[HSE06] LaLuCu2O2Se2 in P4mm: calculated largest gap near E_F = 2.129 eV, calculated E_LUMO − E_HOMO = 2.129 eV
[HSE06] monoclinic Ba2SrB2O6 in No. 12, neutral barium-site vacancy, 33-atom cell: calculated largest gap near E_F = 4.999 eV, calculated E_LUMO − E_HOMO = 0.043 eV, total magnetic moment per cell = 2 μ_B, largest local spin magnetic moment μ_spin = 0.271 μ_B
[r2SCAN+D3(BJ)] monoclinic Ga2AlPSb2 in No. 8: calculated largest gap near E_F = 0.932 eV, calculated E_LUMO − E_HOMO = 0.932 eV
[DD-r2SCANH] ilmenite-type magnesium metagermanate: calculated largest gap near E_F = 7.606 eV, calculated E_LUMO − E_HOMO = 7.606 eV [experiment: MgGeO3 (Pbca): optical gap 5.68 eV (polycrystal, 295 K, diffuse reflectance)]
[HSE12] triclinic nickel(IV) fluoride (NiF4) in No. 2, chlorine replacing fluorine (3-fold site), 1 in 28: calculated largest gap near E_F = 5.937 eV, calculated E_LUMO − E_HOMO = 5.937 eV, total magnetic moment per cell = 14 μ_B, largest local spin magnetic moment μ_spin = 1.810 μ_B
[r2SCAN0] monoclinic SrVP2O8 in No. 12 (remark: doubtful): calculated largest gap near E_F = 4.023 eV
[mTASK] hexagonal La2Se2HF in No. 187, scandium replacing lanthanum (next to 3 H), 1 in 8: calculated largest gap near E_F = 3.002 eV, calculated E_LUMO − E_HOMO = 3.002 eV
[HLE17] cubic Ra2CaSeO6 in No. 225, neutral oxygen-site vacancy, 40-atom cell: calculated largest gap near E_F = 1.316 eV, calculated E_LUMO − E_HOMO = 1.316 eV
[HSE06] orthorhombic CaLaCuSe2Te in No. 63: calculated largest gap near E_F = 1.571 eV, calculated E_LUMO − E_HOMO = 1.571 eV
[MS-B86bl] orthorhombic ordered Mg0.25Cd0.25Zn0.5Se in No. 25, mercury replacing magnesium, 1 in 4: calculated largest gap near E_F = 1.375 eV, calculated E_LUMO − E_HOMO = 1.375 eV
[HSE06] Cs2TeI6 in Fm-3m, neutral I vacancy, 36-atom cell: calculated largest gap near E_F = 1.174 eV, calculated E_LUMO − E_HOMO = 1.174 eV, total magnetic moment per cell = 1 μ_B, largest local spin magnetic moment μ_spin = 0.403 μ_B [experiment: undoped Cs2TeI6 (Fm-3m): band gap 1.5 eV (indirect)]
[SOGGA] triclinic HgGa2S2Se2 in No. 1: calculated largest gap near E_F = 1.184 eV, calculated E_LUMO − E_HOMO = 1.184 eV